Simulation summary

## LaScTa2O8 [Cm]
HSE06 results
computed band gap: 4.91 eV

## MoCrNi2 [#123], (001)-plane biaxial strain: +2.4%, cell clamped out of plane
PBE results
remark: doubtful
computed band gap: 0.00 eV

## RhPt2Ni [#156], same cell size and shape as RhCo2Ni
PBE results
computed band gap: 0.00 eV

## BaMg2 [#194]
PBE results
computed band gap: 0.00 eV

## Ba2TiPbO6 [#99]
PBEsol results
remark: doubtful
computed band gap: 1.01 eV

## Pb6SnS7 [#148], -1% uniaxial deformation along [11-20]
HSE06 results
computed band gap: 0.44 eV

## hafnium titanate [#47], -3.6% uniaxial deformation along [100]
PBEsol results
computed band gap: 1.95 eV
experiment: HfTiO4 (orthorhombic, Pbcn): optical gap = 3.42 eV (film, as deposited, indirect allowed transition, XPS Hf:Ti 0.48:0.52, optical absorption)

## GeTiO3 [Pm-3m]
r²SCAN+rVV10 results
computed band gap: 2.37 eV

## Co2PtPd [#99], under biaxial strain of -2.4% in the (110) plane
r²SCAN+rVV10 results
computed band gap: 0.00 eV

## Sn2SeH2 [#12]
HSE06@PBE results
computed band gap: 0.90 eV

## Zn4SbB3O10 [Cm], on the lattice of Cd4SbB3O10
HSE06@PBE results
computed band gap: 3.16 eV

## Zn4S3Se [#156]
HSE06@PBE results
computed band gap: 2.75 eV

## h-boron nitride [#194], (0001)-plane biaxial strain: +2%, cell clamped out of plane
GW (G0W0@LDA) results
computed band gap: 4.68 eV
experiment: unstrained BN (hexagonal, P63/mmc): band gap = 5.97 eV (single crystal)

## InGa3N4 [#8], under biaxial strain of +0.5% in the (100) plane
PBE results
computed band gap: 0.83 eV
experiment: InGa3N4 (alloy, P63mc): band gap = 2.55 eV (film, 105 nm, 295 K, optical transmission)

## Cu8S7Se [P3m1]
PBE results
computed band gap: 0.00 eV

## NaCl-type lithium iodide
PBE+D3 results
computed band gap: 4.36 eV
experiment: band gap = 6.1 eV (rock salt, mostly low-temperature values)

## In2AlAsSb2 [#156]
rSCAN results
computed band gap: 0.00 eV

## SiGe [R-3m], -1% biaxial strain in the (11-20) plane
PBE0@PBE results
computed band gap: 1.44 eV
experiment: Si0.5Ge0.5 (alloy, amorphous): optical gap = 1.43 eV (film, hydrogenated a-Si,Ge:H, about 50 at.% Ge, magnetron sputtered, Tauc plot)

## ScInGa2O6 [R3], -3.6% uniaxial strain along [1-100], other dimensions held
PBEsol results
computed band gap: 3.02 eV

## cadmium indium selenide [#121]
HSE06@PBE results
computed band gap: 1.49 eV
experiment: CdIn2Se4 (P-42m): band gap = 1.55 eV (photocurrent spectral response in a photoelectrochemical cell)

## SnGeO2 [Cm]
rev-vdW-DF2 results
computed band gap: 1.59 eV

## Y3LuO6 [#146], (0001)-plane biaxial strain: +3.6%, cell clamped out of plane
PBE results
computed band gap: 4.01 eV

## KCaCO3F [#187], under biaxial strain of -1.2% in the (0001) plane
HSE06@PBE results
computed band gap: 6.25 eV

## ScInAlN3 [#8], under biaxial strain of -3.6% in the (001) plane
PBEsol results
computed band gap: 1.96 eV

## Ba2TiSnO6 [#123]
HSE06 results
computed band gap: 3.96 eV

## SrPbZrHfO6 [#82]
PBEsol results
computed band gap: 3.39 eV

## CdMg [#221]
SCAN results
computed band gap: 0.00 eV

## ZnSnBr6 [#148]
PBE results
computed band gap: 0.87 eV

## rutile TiO2 [P42/mnm], +0.5% biaxial strain in the (001) plane
HSE06 results
computed band gap: 3.31 eV
experiment: unstrained TiO2 (rutile, P42/mnm): band gap = 3.1 eV

## Co3Ni2Cu3Al8 [#25], pressurized to 10 GPa
PBEsol results
computed band gap: 0.00 eV

## CsRbCl8 [#7]
LDA results
computed band gap: 2.37 eV

## SbB7N8 [#44]
PBE+D3(BJ) results
computed band gap: 0.00 eV